Simulation summary

Formula, Symmetry, System, Theory, Remark, Calculated bandgap energy [eV], experimental value
rhombohedral Mg3SeO6, R-3, -, AM05, -, 2.61, -
rhombohedral ReSTe, R3m, "freestanding sheet, 3L", DFT-PBE, -, 0.00, -
2H-silicon carbide, -, "(10-10) surface, hydrogen-terminated film, 5.3 Å thick", HSE06@PBE, -, 4.44, "bulk SiC (2H, P63mc): band gap 3.2 eV"
rock-salt tin selenide, -, "(001) surface, 8.9 Å thick film", DFT (LDA), doubtful: the gap is so narrow that the bands may be crossed or inverted, 0.14, bulk SnSe (Pnma): band gap 0.9 eV (indirect)
In3Ga2P4As, R3m, "(11-20) surface, 8.2 Å film", DFT-PBE, -, 1.27, -
monoclinic IrRuSe4 (iridium ruthenium selenide), P21/c, -, HSE03, -, 0.00, -
rock-salt barium telluride, -, "(110) surface, 5.0 Å thick film", DFT-PBE, -, 2.37, -
periclase (magnesium oxide), -, "(001) surface, 10.5 Å thick film", HSE03, -, 4.73, bulk MgO (Fm-3m): band gap 7.6 eV
cubic niobium, Im-3m, -, optB86b-vdW, -, 0.00, "band gap 0 eV (a metal, no gap)"
trigonal ordered Cd0.5Zn0.5Se, P3m1, "(11-20) surface, 8.3 Å thick film", vdW-DF2, -, 1.43, "bulk Cd0.5Zn0.5Se (alloy, F-43m): band gap 2.1 eV (experimental value quoted from Adachi's 2009 compilation)"
tetragonal Li2PbGeS4, I-42m, "(100) surface, 9.7 Å thick film", DFT (r2SCAN), -, 2.24, "bulk Li2PbGeS4 (I-42m): optical gap 2.41 eV (reported as an indirect gap, at an unstated temperature)"
rhombohedral Zr2IrAuSn2 intermetallic, R3m, -, r2SCAN+D3(BJ)-ATM, -, 1.29, -
trigonal InGaPSb, P3m1, "(11-20) surface, 8.4 Å thick film", DFT-PBE, -, 0.97, -
Nb2V2CN3, Imm2, -, DFT (r2SCAN), -, 0.00, -
monoclinic Y3ScSi6N8O6, Cm, -, DFT (r2SCAN), -, 3.07, -
monoclinic Na4PdPtAs4 (sodium palladium platinum arsenide), C2/m, "(100) surface, 6.8 Å thick film", DFT-PBE, -, 0.00, -